According to HSE, Ga3BNAs3 (Pmm2) has a V/N of 17 Å^3/atom.

According to r²SCAN, BiCa4Se2I (I4/mmm) has a V/N of 30 Å^3/atom.

In the lab, AgCl (Fm-3m) shows a volume of 21.33 Å³/atom (diffraction). At the LDA level, AgCl (P63mc) shows a V/N of 25 Å^3/atom.

According to HSE, TiZr3O (Pm-3m) has a V/N of 18 Å^3/atom.

At the LDA level, CsTlCaBrI3 (Imm2) shows a V/N of 41 Å^3/atom.

At the MS-B86bl level, ZnHf2N (R-3m) (+1.2% equibiaxial strain in (0001)) shows a V/N of 16 Å^3/atom.

According to LDA, BiCsSTe (R3m) has a V/N of 34 Å^3/atom.

At the PET-MAD-S 1.6 (machine-learned potential) level, ordered AlSb0.75As0.25 (R-3m) (at 1.5 gigapascals) shows a V/N of 22 Å^3/atom.

At the GGA-PBEsol level, Cd2SrRb2S4 (C2/m) (-1% equibiaxial strain in (001)) shows a V/N of 27 Å^3/atom.

At the BEEF-vdW level, HgCu2SiSeTe3 (Cm) shows a V/N of 28 Å^3/atom.

According to HSE, TaSi (I4_1md) has a V/N of 17 Å^3/atom.

According to GGA-PBEsol, SnMgPbSe3 (Imm2) has a V/N of 25 Å^3/atom.

At the HSE03 level, AuNa4RbP2 (R-3m) shows a V/N of 26 Å^3/atom.

At the LDA level, ordered Mg0.75Hg0.25S0.5Se0.5 (R3m) shows a V/N of 24 Å^3/atom.

According to HISS, Ta4Nb2C5N (Cm) has a V/N of 11 Å^3/atom.

According to PET-OMAD-S (machine-learned potential), Cd2ZnSeTe2 (P3m1) has a V/N of 30 Å^3/atom.